Simulation summary

LaRu₂Ga intermetallic (space group Cmcm) was studied in BLYP, where its calculated band gap equals 0.00 eV.
Within DFT-PBEsol, ordered Sn₀.₅Ge₀.₅Pb₂ (space group P3̄m1) is found to have a volume of 36.7 Å³/atom.
Rh₅Co intermetallic (space group P4/mmm) (-3% axial strain along [001] at fixed cross-section) was studied in MACE-MPA-0 (machine-learned potential), where its energy relative to the unstrained cell equals 16.03 meV/atom and its uniaxial stress, positive in tension equals -12.79 GPa.
ordered Si₀.₃₇₅Ge₀.₆₂₅ (space group R3m) was studied in DFT-PBEsol, where its mean electron mass equals 0.27 m_e.
Within DFT-PBEsol, a 2D sheet of InGa₂TeSe₂ (uniaxial strain εyy = +1%, y in-plane and ⊥ shortest lattice vector) is found to have a calculated band gap of 1.13 eV.
Ag2ZnSiS4 (space group Pc) (at 3 GPa) was studied in PBEsol+D3, where its calculated smallest direct gap equals 2.105 eV. Measurements on Ag2ZnSiS4 (Pc) at ambient pressure find an optical gap of 3.28 eV (at an unstated temperature, by diffuse reflectance spectroscopy).
Within DFT-r2SCAN, La₃Au₃Sb₂AsH₃ (space group R3) is found to have a calculated band gap of 0.53 eV.
Within DFT-PBEsol, the copper palladium bismuth antimonide Cu₆Pd₂BiSb (space group P6̄m2) is found to have a calculated band gap of 0.00 eV.
Within DFT-HSE06, Nb4MoGa (space group P4/mcc) is found to have a lowest optical phonon at the zone centre (negative if imaginary) of -72.37 cm⁻¹.
the vanadium rhodium silicide V₅RhSi₂ (space group P4̄m2) was studied in DFT (LDA), where its density of states within about 0.2 eV of the Fermi level equals 0.706 states/eV per atom.
Fe₄CoPdMn₂ intermetallic (space group I4/mmm) was studied in DFT-r2SCAN (remark: doubtful: it includes the strain energy of another functional's geometry), where its energy of formation equals 0.24 eV/atom.
Ge3Cl2Br4 (space group P-3m1) was studied in r2SCAN+rVV10, where its mean electron mass equals 0.45 m_e.
Within CAM-B3LYP, CaSc₂O₄ (calcium scandate) (space group Fd3̄m) is found to have a calculated smallest direct gap of 9.002 eV, a shear modulus (Hill average) of 57.77 GPa, a Young's modulus (Hill average) of 153.4 GPa, an elastic constant C11 of 193.2 GPa, an elastic constant C12 of 126.0 GPa and an elastic constant C44 of 83.05 GPa.
Within WC, the barium scandium tin oxide Ba₂Sc₂Sn₂O (space group I4/mmm) is found to have a calculated band gap of 0.00 eV.
the tungsten molybdenum selenide WMo₂Se₆ (space group P6̄m2) ((0001) in-plane biaxial strain of -1.5%) was studied in GFN1-xTB (tight binding) (remark: doubtful: it relaxed to a cell whose proportions differ from the given one's by over 8%), where its mean electron mass equals 0.84 m_e.
Within DFT-PBEsol, Ba2ScNbO6 (space group Amm2) (-3% biaxial strain in the (010) plane) is found to have a volume of 13.3 Å³/atom.
Within PET-OMat-S (machine-learned potential), the barium strontium ruthenium sulfide Ba₂SrRuS₆ (space group I4/m) (3 GPa) is found to have a volume of 24.1 Å³/atom.
BaSrSnBiO₆ (space group F4̄3m) was studied in DFT-PBEsol, where its density of states within about 0.2 eV of the Fermi level equals 0.108 states/eV per atom.
Within AM05, the barium zirconium titanium oxide BaZrTi₂O₇ (space group C2) (remark: doubtful) is found to have a hole mass (harmonic mean over directions) of 3.443 m_e.
ScBi2SeS3Cl (space group Cm) was studied in DFT-HSE06, where its volume equals 25.4 Å³/atom.
Mg₆GeO₈ (space group Fm3̄m) ((001) in-plane biaxial strain of +1.6%) was studied in DFT-HSE06, where its density equals 3.830 g/cm³, its mean distance to the nearest neighbour equals 1.998 Å, its shortest distance from Mg to its first shell of neighbours equals 2.073 Å, its longest distance from Mg to its first shell of neighbours equals 2.139 Å and its strain normal to the (001) plane equals -1.051 %.
monoclinic Ba₂BiTaO₆ was studied in DFT-PBEsol (remark: without LO-TO splitting), where its top optical phonon equals 761 cm-1.
CsLuCl₂Br₂ (space group R3m) was studied in DFT-PBEsol, where its hole mass (harmonic mean over directions) equals 2.108 m_e.
Within PET-MAD-S 1.6+D3(BJ) (machine-learned potential), Sr4TeSe3 (space group Imma) is found to have a transverse speed of sound in a polycrystal of 2.480 km/s and an elastic Debye temperature of 257.9 K.